First-principles data

Calculations on MgZnCdO3 (space group Cm) with SevenNet-0 (machine-learned potential) yield a bulk modulus B of 112 GPa.

With r²SCAN, we obtain for Cu2AlInSe4 (space group I-4) a bulk modulus B of 66 GPa.

Calculations on ordered ZrMo$_{1.5}$W$_{0.5}$N$_3$ (space group Cm) with PET-MAD-S 1.6 (machine-learned potential) yield a bulk modulus B of 261 GPa.

With GGA-PBE, we obtain for ordered TaAs$_{0.5}$P$_{0.5}$ (space group Imm2) a bulk modulus B of 190 GPa.

With GGA-PBEsol, we obtain for Li3TlTe2Se (space group P4/mmm) a bulk modulus B of 33 GPa.

With r²SCAN, we obtain for L10 PdAu a bulk modulus B of 170 GPa.

With MACE-MPA-0 (machine-learned potential), we obtain for PdNi$_2$ (space group P$\bar{3}$m1) a bulk modulus B of 189 GPa.

Calculations on TiMoGeSi3 (space group C2) with PET-OMat-S (machine-learned potential) yield a bulk modulus B of 164 GPa.

Calculations on In2AlGaP4 (space group Cm) with GGA-PBE yield a bulk modulus B of 69 GPa.

Calculations on ordered Al$_{0.5}$Ga$_{1.5}$NP (space group P3m1) with PET-OMAD-S (machine-learned potential) yield a bulk modulus B of 109 GPa.

With MACE-MPA-0 (machine-learned potential), we obtain for NiAgIn$_4$ (space group I422) a bulk modulus B of 59 GPa.

Calculations on Pb$_3$S$_2$Se (space group P$\bar{3}$m1) with GGA-PBEsol yield a bulk modulus B of 58 GPa.

Calculations on PdAuSn8 (space group C222) with PET-OMat-S (machine-learned potential) yield a bulk modulus B of 50 GPa.

With EAM (force field), we obtain for Cu5NiAl2 (space group Pn-3m) a bulk modulus B of 115 GPa.

Calculations on MoWPt3Au3 (space group I4mm) with MACE-MPA-0 (machine-learned potential) yield a bulk modulus B of 196 GPa.

Calculations on HfSnSe$_2$S$_2$ (space group P1) with MACE-MPA-0 (machine-learned potential) yield a bulk modulus B of 49 GPa.

Calculations on Cs$_2$PbGeCl$_6$ (space group Fm$\bar{3}$m) with SevenNet-0+D3(BJ) (machine-learned potential) yield a bulk modulus B of 27 GPa.

Calculations on InGaNSb (space group P3m1) with PET-OMat-S (machine-learned potential) yield a bulk modulus B of 63 GPa.

With PET-MAD-S 1.6 (machine-learned potential), we obtain for NaAg3F4 (space group Pm-3m) a bulk modulus B of 67 GPa.

Calculations on WSnTeSe$_3$ (space group C2/m) with PET-OMAD-S (machine-learned potential) yield a bulk modulus B of 27 GPa.

Calculations on NaCl-type calcium sulphide with r²SCAN yield a bulk modulus B of 61 GPa. In the lab, it shows a bulk modulus of 64 GPa (high-pressure equation of state).

Calculations on Pd2Ni5 (space group C2/m) with PET-OMat-S (machine-learned potential) yield a bulk modulus B of 187 GPa.

With GGA-PBEsol, we obtain for Al$_3$As$_2$Sb (space group I$\bar{4}$m2) a bulk modulus B of 65 GPa.

With MACE-MPA-0 (machine-learned potential), we obtain for BaPb$_2$Zn$_3$O$_6$ (space group C2) a bulk modulus B of 79 GPa.

Calculations on zinc-blende Si$_{0.5}$Ge$_{0.5}$ with SevenNet-l3i5 (machine-learned potential) yield a bulk modulus B of 79 GPa.

Calculations on PtAg$_3$Cu$_4$ (space group R3m) with PET-OMat-S (machine-learned potential) yield a bulk modulus B of 126 GPa.

Calculations on HfPtBi (space group I4mm) with SevenNet-0 (machine-learned potential) yield a bulk modulus B of 93 GPa.

With PET-MAD-S 1.6 (machine-learned potential), we obtain for SnPbSi$_4$C$_5$Ge (space group Pm) a bulk modulus B of 144 GPa.

Calculations on ScNb$_2$VB$_4$ (space group Amm2) with GGA-PBE yield a bulk modulus B of 218 GPa.

With optB88-vdW, we obtain for ordered Hf$_{0.5}$Ti$_{0.5}$Se$_2$ (space group P$\bar{3}$m1) a bulk modulus B of 36 GPa.

Calculations on CoPt$_2$Ni (space group Pmmm) with EAM (force field) yield a bulk modulus B of 224 GPa.

Calculations on Fe$_2$CoPd (space group P4/mmm) with PET-OMat-S (machine-learned potential) yield a bulk modulus B of 170 GPa.